At the LDA level, AlB7N8 (Imm2) (at 4 GPa) shows a V/N of 8.3 Å³/atom. According to PW91, CaGaAl2As (calcium gallium aluminum arsenide) (P3m1, No. 156) (uniaxially strained by -1% along [0001]) has a V/N of 22.1 Å³/atom. According to LDA, Si4C3Ge (Pmm2, No. 25) has a V/N of 13.3 Å³/atom. At the PET-OMAD-S (machine-learned potential) level, In3GaSb4 (R3m) shows a V/N of 33.1 Å³/atom. According to PBEsol, TiWTe8 (P422) has a V/N of 27.9 Å³/atom. According to PBEsol, BeZnSTe (Cm, No. 8) has a V/N of 20.3 Å³/atom. According to LAK, anti-Ruddlesden–Popper Ca4Bi2O has a V/N of 27.4 Å³/atom. At the PET-MAD-S 1.6 (machine-learned potential) level, LiSbSe2 (R-3m) shows a V/N of 23.2 Å³/atom. At the SevenNet-l3i5 (machine-learned potential) level, ordered Al0.5Ga1.5O3 (R3, No. 146) shows a V/N of 9.7 Å³/atom. In experiments on MgNb2O6 (Pbcn), the volume is 11.31 Å³/atom (diffraction). At the SevenNet-0 (machine-learned potential) level, MgNb2O6 (P42/mnm) shows a V/N of 11.9 Å³/atom. According to PBE, WTiV2O8 (tungsten titanium vanadium oxide) (P2/m, No. 10) has a V/N of 10.7 Å³/atom. According to PBEsol, TaNS (P21/c, No. 14) has a V/N of 13.3 Å³/atom.